DFT results

brannerite-type ZnV2O6
functional: GW (G0W0 from r²SCAN)
theoretical energy gap: 4.0 eV
lab value: band gap 2.09 eV (powder, diffuse reflectance)

Tl2PaBr6 (space group P21/c, No. 14)
functional: r²SCAN+rVV10
theoretical energy gap: 1.2 eV

YCm5N6 (space group C2/m, No. 12)
functional: HSE06
theoretical energy gap: 0.0 eV

PtB2S4O16 (space group P-1, No. 2)
functional: HSE06
theoretical energy gap: 4.5 eV

MgGaSb (space group Pnma)
functional: HSE06
theoretical energy gap: 0.0 eV

C16H18OS (space group P-1)
functional: HSE06
theoretical energy gap: 4.9 eV

K2VBr4 (space group Cmmm, No. 65)
functional: HSE06
theoretical energy gap: 3.9 eV

Ba2LaUS6 (space group P21/c, No. 14)
functional: r²SCAN+rVV10
theoretical energy gap: 1.4 eV

NaFe2Mo2O8(OH)·H2O (space group Cm, No. 8)
functional: r²SCAN+U
theoretical energy gap: 2.2 eV

YRh2Ga (space group R-3m)
functional: r2SCAN
theoretical energy gap: 0.0 eV

Co4Ni15Ge (space group P4/mmm, No. 123)
functional: r2SCAN
theoretical energy gap: 0.0 eV

Hg2Cr2TiS6 (space group C2/m)
functional: HSE06
theoretical energy gap: 0.0 eV

C13H17BCl2N2 (space group Cc)
functional: HSE06
theoretical energy gap: 4.9 eV

Ce2AuP2O (space group P-1, No. 2)
functional: HSE06
theoretical energy gap: 0.4 eV

LiAgBr4 (space group C2/c, No. 15)
functional: HSE06
theoretical energy gap: 1.1 eV

NaScF4 (space group P31)
functional: HSE06
theoretical energy gap: 8.8 eV

SrCaNi4 (space group F-43m)
functional: r2SCAN
theoretical energy gap: 0.0 eV

LiAuI6 (space group P-1, No. 2)
functional: HSE06
theoretical energy gap: 1.4 eV

BaHo2ZnO5 (space group Pnma, No. 62)
functional: HSE06
remark: 4f levels left out
theoretical energy gap: 4.7 eV

Rb3Tm2BiS6 (space group C2/m, No. 12)
functional: HSE06
remark: 4f levels left out
theoretical energy gap: 3.5 eV

CuC8H16S4Br (space group I4, No. 79)
functional: r²SCAN+rVV10
theoretical energy gap: 2.6 eV

Rb2AgPuBr6 (space group P21/c, No. 14)
functional: r²SCAN+U
theoretical energy gap: 1.9 eV

CsCuBrF2 (space group Cmcm, No. 63)
functional: HSE06
theoretical energy gap: 2.6 eV

Cs2LiGaBi2 (space group Ibam, No. 72)
functional: HSE06
theoretical energy gap: 0.8 eV